DFT results

Q: What does sX-LDA give for C₈H₁₈N₂O₄ [No. 12] (at 4 GPa)?
A: The computed bandgap is 6.3 eV.

Task: estimate the DFT (r2SCAN) result for NbCdF₆ [No. 225].
Answer: bulk modulus K 77 GPa

As measured, Ti2La2SiO9 (C2/m) has a volume of 12.42 Å³/atom (diffraction).
Task: estimate the DFT (r2SCAN) result for Ti₂La₂SiO₉ [No. 12].
Answer: cell volume per atom 12 Å3/atom

Q: What does DFT (r2SCAN) give for CuAg₂FeO₄ [No. 10]?
A: The net magnetic moment μ is 0.4 μ_B/atom.

Q: What does OFR2 give for ZrCrSe4 [P2/m]?
A: The near-Fermi-level density of states (DOS, window half-width ≈ 0.2 eV) is 0.442 states/eV per atom, the spin polarization near the Fermi level is 53.57 % and the maximum atom-resolved spin moment is 2.733 Bohr magnetons.

Task: estimate the HISS result for C₆H₁₀S₂ [No. 14] (-0.75% biaxial strain in the (001) plane).
Answer: computed lowest direct band-gap energy E_dir 5.274 eV and reciprocal of the direction-averaged inverse hole effective mass 1.380 m0

Task: estimate the DFT (r2SCAN) result for In₃Rh [No. 136] (+2.25% biaxial strain in the (110) plane, other dimensions held).
Answer: average nearest-neighbour interatomic distance 2.693 Å, shortest bond length from In to its first coordination sphere 2.659 Å and largest In–ligand distance in the first coordination shell 2.826 Å

Q: What does TM give for Cd5S4Se [I4/m]?
A: The cell volume per atom is 20 Å3/atom.